According to Stillinger-Weber (force field), orthorhombic ordered Hg0.8Zn0.2Se0.8Te0.2 in Imm2, no. 44 has an atomic volume of 28.1 Å^3/atom.
At the DFT-r2SCAN level, CuO in P42/mmc shows an atomic volume of 10.8 Å^3/atom. When CuO (C2/c) is measured, the volume is 10.13 Å³/atom (diffraction).
According to DFT-r2SCAN, Mg2TeSO8 in P-4m2 has an atomic volume of 22.7 Å^3/atom.
According to DFT-PBEsol, trigonal CuNi2Sc3 in P-3m1, no. 164 (under biaxial strain of -0.8% in the (0001) plane) has an atomic volume of 15.5 Å^3/atom.
According to DFT-HSE06, monoclinic C5MoTi3V in Cm, no. 8 has an atomic volume of 9.7 Å^3/atom.
At the DFT-r2SCAN level, monoclinic CoNiSi2Zr2 in C2/m, no. 12 (+1.5% [100] uniaxial strain) shows an atomic volume of 14.8 Å^3/atom.
According to rev-vdW-DF2, WSn2S4Se2 in P3m1 has an atomic volume of 22.5 Å^3/atom.
According to DFT-PBEsol, tetragonal GeIn2S4 in I-4m2, no. 119 has an atomic volume of 20.9 Å^3/atom.
According to DFT-r2SCAN, V8Zn in I4/mmm has an atomic volume of 13.4 Å^3/atom.
At the PET-MAD-S 1.6 (machine-learned potential) level, orthorhombic ordered Mg0.2Cd0.8S0.8Se0.2 in Imm2, no. 44 shows an atomic volume of 25.4 Å^3/atom.
According to DFT-PBEsol, tetragonal PdV5 in P4/mmm, no. 123 (under biaxial strain of +0.8% in the (001) plane) has an atomic volume of 13.4 Å^3/atom.
At the DFT (LDA) level, MnFeGe in Pmmn shows an atomic volume of 12.1 Å^3/atom.
According to SevenNet-l3i5 (machine-learned potential), orthorhombic MnPt7 in Cmmm, no. 65 (under biaxial strain of +1.5% in the (001) plane) has an atomic volume of 15.4 Å^3/atom.
At the PET-OMat-S (machine-learned potential) level, trigonal Ca3FeNb2O9 in P-3m1, no. 164 shows an atomic volume of 12.7 Å^3/atom.
According to SG4, In5Ga2Sb7 in R3m has an atomic volume of 32.8 Å^3/atom.
According to DFT (LDA), cubic CaLaMg2 in Fm-3m, no. 225 has an atomic volume of 28.8 Å^3/atom.
At the DFT-HSE06 level, monoclinic N6Zn in C2, no. 5 (under biaxial strain of -3% in the (001) plane) shows an atomic volume of 14.4 Å^3/atom.
According to DFT-PBEsol, orthorhombic ordered In0.8Al0.2P0.6Sb0.4 in Imm2, no. 44 has an atomic volume of 27.7 Å^3/atom.
According to DFT-HSE06, Sr4Si3O10 in I4/mmm has an atomic volume of 10.7 Å^3/atom.
According to rVV10, C28H30O2S2 in P-1 has an atomic volume of 9.2 Å^3/atom. When C28H30O2S2 (P-1) is measured, the volume is 9.95 Å³/atom (293 K, diffraction).
According to DFT-PBEsol, tetragonal ordered Hf0.5Zr0.5NiSi2 in P4mm, no. 99 (at 4 GPa) has an atomic volume of 14.3 Å^3/atom.
At the DFT-r2SCAN level, YMn2C2 in I4/mmm (spins ferromagnetic) (remark: doubtful: it relaxed to a cell whose proportions differ from the given one's by over 8%) shows an atomic volume of 11.8 Å^3/atom.
At the DFT-PBEsol level, monoclinic AgAu6In2 in C2/m, no. 12 shows an atomic volume of 18.0 Å^3/atom.
At the DFT-PBEsol level, Mo4Au3O12 in Im-3 (-2% biaxial strain in the (001) plane) shows an atomic volume of 11.4 Å^3/atom.
According to HSE06+D3, dry ice (CO2) (at 6 GPa) has an atomic volume of 11.2 Å^3/atom. As measured, CO2 (Pa-3) at ambient pressure has a volume of 14.82 Å³/atom (150 K, diffraction).
According to r2SCAN-L, tetragonal ordered GeS0.25Se0.5Te0.25 in I-42m, no. 121 has an atomic volume of 28.3 Å^3/atom.
At the PET-OMAD-S (machine-learned potential) level, tetragonal ordered MgS0.5Se0.25Te0.25 in P-4m2, no. 115 shows an atomic volume of 25.8 Å^3/atom.
According to DFT-PBEsol, tetragonal Pt4Se in P-42_1c, no. 114 has an atomic volume of 15.8 Å^3/atom.
At the rMS-RPBEl level, trigonal ordered In0.5Al1.5AsBi in P3m1, no. 156 shows an atomic volume of 29.2 Å^3/atom.
At the DFT-PBEsol level, tetragonal Ga2IrMn2Ni3 in P-4m2, no. 115 shows an atomic volume of 12.2 Å^3/atom.
According to PET-OMat-S (machine-learned potential), tetragonal Al4CeGa2Ir in P4/mmm, no. 123 (at 1.5 GPa) has an atomic volume of 18.4 Å^3/atom.
At the DFT-HSE06 level, rhombohedral AlHgSbSe in R3m, no. 160 shows an atomic volume of 29.3 Å^3/atom.